First-principles data

Within r2SCAN, ordered Ba0.5Sr0.5RhO3 [P3m1] (remark: doubtful) is found to have a formation enthalpy of -1.86 eV atom⁻¹. Bi3Se4 [R-3m] (-2% uniaxial strain along [0001]) was studied in r2SCAN+D3(BJ), where its avg. transverse strain ε_T equals 0.452 %. ordered GeSe0.75Te0.25 [Pm] (+1.6% uniaxial strain along [010], other dimensions held) was studied in HSE06, where its computed minimum direct band gap equals 1.229 eV. Within LDA, AsCdGePSn [P1] is found to have a Debye temperature from elastic constants of 257.0 K. Li3O4Rh [I4/mmm] was studied in PBEsol+DMFT, where its maximum long-time d-shell magnetic moment in the paramagnetic phase equals 0.615 Bohr magnetons, its maximum instantaneous local moment of a d shell equals 1.573 Bohr magnetons and its quasiparticle mass enhancement equals 1.381. Cd5S6SeZn2 [R3m] (-3% uniaxial strain along [0001]) was studied in HSE06, where its computed minimum direct band gap equals 2.213 eV. Within N12, Sc2Ti2O7 [Fd-3m] is found to have an average electron effective mass of 1.27 m0. Rb2MgIBr3 [Immm] (at 4.5 GPa) was studied in r2SCAN, where its volume per atom equals 31.8 Å³/atom. Within MGGAC, rock-salt lead selenide [Fm-3m] (at 2 GPa) is found to have a computed minimum direct band gap of 0.730 eV. Experimentally, PbSe (rocksalt, Fm-3m) at ambient pressure has a smallest direct gap of 0.29 eV (300 K). Hg3Mg3Se5Te [P3m1] was studied in SG4, where its volume per atom equals 28.5 Å³/atom. Ga4C2SSe [I-4] was studied in HSE06, where its formation enthalpy equals -0.20 eV atom⁻¹. Within SevenNet-0+D3(BJ) (machine-learned potential), C4H6N2S2Sn [Pmmn] (at 1 GPa) is found to have a volume per atom of 12.3 Å³/atom. Experimentally, C4H6N2S2Sn (Pmmn) at ambient pressure has a volume of 13.92 Å³/atom (174 K, diffraction). Within r2SCAN, Al4CoCu2 [C2/m] is found to have a DOS near E_F (about ±0.2 eV) of 0.455 states/eV per atom. Within MACE-MPA-0 (machine-learned potential), Nb16TiV [C2/m] is found to have a formation enthalpy of 0.01 eV atom⁻¹. cesium uranyl chloride (Cs2UO2Cl4) [C2/m] (+3% biaxial strain in the (010) plane) was studied in r2SCAN, where its computed band gap E_g equals 2.63 eV. Within RPA@r2SCAN, wurtzite magnesium sulfide [P63mc] is found to have a total energy per atom referenced to the zinc-blende (B3) structure of -7.57 meV atom⁻¹.